r²SCAN run on CaNb2Ga4 (I4/mmm) finished: V/N = 18.2 Å3/atom
r2SCAN+rVV10 run on Mg3VS4 (R-3m) finished: K_0 = 87 GPa
an estimate of Ce³⁺'s light (r2SCAN+U ΔSCF and a learned potential's force constants, scaled to measurement) run on YAG (yttrium aluminum garnet) finished: estimated Ce³⁺ 5d→4f emission energy = 2.41 eV
the study of doping limits (r2SCAN+rVV10, against HSE06's band edges) run on In4TeSe3 (P3m1) finished: p-type Fermi-level pinning energy above the valence-band maximum = -0.56 eV
r2SCAN+rVV10 run on CaCdSe2 (R-3m) finished: shear modulus = 30 GPa, Young's modulus E = 78 GPa
r2SCAN+U+rVV10 run on Ag2MnTeO6 (Imma) finished: maximum on-site magnetic moment = 2.66 μ_B, saturation magnetisation μ_0M_s = 0.28 T, energy by which FM order is favored over the best competing order = 1 meV per magnetic atom
r2SCAN+rVV10 run on InGa3(BO3)4 (R-3) finished: DOS effective mass of electrons m_de = 0.57 m₀, m*_DOS,h = 16.33 m₀, minimum interband spacing to the next-higher band over near-edge electron states = 0.75 eV, minimum directional electron effective mass = 0.44 m₀, electron effective mass in the heaviest direction = 0.99 m₀, energy separation between the CBM and the opposite-spin conduction band edge = 0.00 eV
HSE06 run on Ba12HgPt5O18 (P-1) finished: computed energy band gap = 1.14 eV
r2SCAN+rVV10 run on SiTe2 (silicon ditelluride) (I-43m), NM calculation finished: mass per unit volume = 3.76 g/cm³, E_coh per atom = 3.29 eV atom⁻¹ [measured: SiTe2 (CdI2 type, P-3m1): density 4.39 g/cm³ (pycnometry)]
r²SCAN run on tetradymite-type Sb2Te2Se (R-3m) finished: computed energy band gap = 0.37 eV [measured: band gap 0.34 eV (296 K, optical transmission)]
r²SCAN run on W3TeS5 (R3m) finished: heat of formation = -0.72 eV atom⁻¹
r²SCAN run on NbPd2Pt (I4/mmm) finished: K_0 = 234 GPa
r²SCAN run on Zr9In4C6 (P63/mmc) finished: V/N = 17.2 Å3/atom
r2SCAN (on a learned potential's structures, which DFT didn't relax again where its forces were small, with any size correction from that potential's own relaxations) run on La3IrO7 (Cmcm) (remark: here with no correction for the supercell's size) finished: oxygen vacancy migration energy for three-dimensional diffusion = 0.99 eV
r²SCAN run on Y3PdAu (R3) finished: shear modulus = 11 GPa, Young's modulus E = 31 GPa
r2SCAN+rVV10 run on CdSn4Te5 (R-3m) finished: mass per unit volume = 6.60 g/cm³, energy above the convex hull of competing phases = 25 meV/atom, E_coh per atom = 3.08 eV atom⁻¹, electronic density of states at the Fermi level N(E_F) = 0.01 per eV per atom
r²SCAN run on K4Pd3S2 (P-3m1) finished: V/N = 24.8 Å3/atom
r²SCAN run on HoTaO4 (holmium tantalate) (P2/c) finished: shear modulus = 79 GPa, Young's modulus E = 204 GPa
r²SCAN run on Co16Si7BP8 (P1) finished: heat of formation = -0.47 eV atom⁻¹
r2SCAN+U run on Ni7Nb16VO48 (C2) finished: mass per unit volume = 5.57 g/cm³, energy above the convex hull of competing phases = 2 meV/atom
r²SCAN run on BiBO3 (bismuth orthoborate) (R-3c) (remark: no self-trapped carrier was found) finished: hole self-trapping energy = 0.00 eV
r²SCAN run on CaAl3 (R-3m), (11-26) slab finished: workfunction = 3.58 eV
r2SCAN+rVV10 run on Na2Li8Cu19 (P-3m1) finished: net magnetization = 0.00 Bohr magnetons per atom
r2SCAN+rVV10 run on AcI3 (P21/m), (20-1) surface finished: E_surf = 0.22 J/m²